Simulation summary

| Compound | Symmetry | Case | Theory | Result | experiment |
|---|---|---|---|---|---|
| Ge3Si3N8 | #146 | neutral missing silicon atom, 28-atom cell | DFT (PBEsol) | theoretical widest gap near the Fermi level 2.097 eV; theoretical gap between filled and empty levels 0.000 eV | - |
| SnGe3Si8 | #1 | - | HSE06@PBE | theoretical widest gap near the Fermi level 0.717 eV; theoretical gap between filled and empty levels 0.717 eV | - |
| GeSiO4 | #113 | neutral germanium-on-silicon antisite defect, 24-atom cell | DFT (r2SCAN) | theoretical widest gap near the Fermi level 3.692 eV; theoretical gap between filled and empty levels 3.692 eV | - |
| α-PbO2-type SnO2 | #60 | tin-site indium, 1 in 8 | hybrid DFT (HSE06) | theoretical widest gap near the Fermi level 2.077 eV; theoretical gap between filled and empty levels 0.000 eV; net spin moment of the cell 1 μB; largest spin moment on one atom 0.223 μB | SnO2 (Pbcn): band gap 3.74 eV (film, optical transmission) |
| copper gallium aluminum sulfide (Cu2GaAlS4) | #82 | neutral missing copper atom (site 1 of 2), under +2.25% of biaxial strain in the (001) plane, 32-atom cell | DFT (PBE) | theoretical widest gap near the Fermi level 1.236 eV; theoretical gap between filled and empty levels 0.000 eV | - |
| Mo4S3Se3Te2 | Pm | neutral Te vacancy (site 2 of 2), 24-atom cell | B3LYP | theoretical widest gap near the Fermi level 1.127 eV; theoretical gap between filled and empty levels 1.127 eV | - |
| platinum zinc oxide (Pt3ZnO6) | #65 | neutral hydrogen interstitial, 30-atom cell | hybrid DFT (HSE06) | theoretical widest gap near the Fermi level 1.865 eV; theoretical gap between filled and empty levels 0.000 eV | - |
| Zn2SeTe | P-4m2 | neutral Te vacancy, 32-atom cell | PBE0@PBE | theoretical widest gap near the Fermi level 2.776 eV; theoretical gap between filled and empty levels 2.776 eV | undoped ZnSe0.5Te0.5 (alloy, F-43m): band gap 2.12 eV |